Compound	Space group	Case	Method	Remark	Result	lab value
Y2Sc3InN6	P4mm	Cd substituting for In, 1 in 4	DFT-r2SCAN	-	calculated largest eigenvalue gap in the neighborhood of the Fermi level 0.525 eV; calculated energy of the lowest unoccupied state relative to the highest occupied state 0.000 eV	-
K2NiF4-type Ca<sub>2</sub>SiO<sub>4</sub>	I4/mmm	palladium substituting for silicon, 1 in 5	GW (G0W0@r2SCAN)	-	calculated largest eigenvalue gap in the neighborhood of the Fermi level 4.222 eV; calculated energy of the lowest unoccupied state relative to the highest occupied state 4.222 eV	-
Zn<sub>2</sub>CuP<sub>2</sub>O<sub>8</sub>	P-1	magnesium substituting for zinc, 1 in 4	DD-r2SCANH	doubtful	calculated largest eigenvalue gap in the neighborhood of the Fermi level 5.696 eV	-
Cd2HgS2Se	Imm2	-	DFT-HSE06	-	calculated largest eigenvalue gap in the neighborhood of the Fermi level 1.177 eV; calculated energy of the lowest unoccupied state relative to the highest occupied state 1.177 eV	-
Pb<sub>5</sub>SSe<sub>2</sub>Te<sub>2</sub>	C2/m	neutral interstitial copper atom, 30-atom cell	DFT-r2SCAN	-	calculated largest eigenvalue gap in the neighborhood of the Fermi level 0.841 eV; calculated energy of the lowest unoccupied state relative to the highest occupied state 0.000 eV	-
Si4Ge3Sn	C2	-	DFT-HSE06	-	calculated largest eigenvalue gap in the neighborhood of the Fermi level 0.443 eV; calculated energy of the lowest unoccupied state relative to the highest occupied state 0.443 eV	-
hexagonal HgO	-	beryllium substituting for mercury, 8.33% Be	DFT-HSE06	-	calculated largest eigenvalue gap in the neighborhood of the Fermi level 2.161 eV; calculated energy of the lowest unoccupied state relative to the highest occupied state 2.161 eV	undoped HgO (Pnma): band gap = 2.2 eV
ordered GaAs<sub>0.5</sub>Sb<sub>0.5</sub>	Pmn2<sub>1</sub>	-	r2SCAN50	-	calculated largest eigenvalue gap in the neighborhood of the Fermi level 3.055 eV; calculated energy of the lowest unoccupied state relative to the highest occupied state 3.055 eV	GaAs0.5Sb0.5 (alloy, F-43m): band gap = 0.81 eV
WSeTe	Pmmn	-	MN12-SX	-	calculated largest eigenvalue gap in the neighborhood of the Fermi level 1.293 eV; calculated energy of the lowest unoccupied state relative to the highest occupied state 1.293 eV	-
CuAlCl4	Pna21	-	r2SCANh	-	calculated largest eigenvalue gap in the neighborhood of the Fermi level 4.124 eV; calculated energy of the lowest unoccupied state relative to the highest occupied state 4.124 eV	CuAlCl4 (P-42c): optical gap = 4.3 eV (powder, diffuse reflectance edge)
AlGa<sub>4</sub>AsSb<sub>4</sub>	Cm	-	DFT-HSE06	-	calculated largest eigenvalue gap in the neighborhood of the Fermi level 0.884 eV; calculated energy of the lowest unoccupied state relative to the highest occupied state 0.884 eV	-
Al<sub>2</sub>AgLiSe<sub>4</sub>	I-4	-	vdW-DF3-opt2	-	calculated largest eigenvalue gap in the neighborhood of the Fermi level 1.949 eV; calculated energy of the lowest unoccupied state relative to the highest occupied state 1.949 eV	-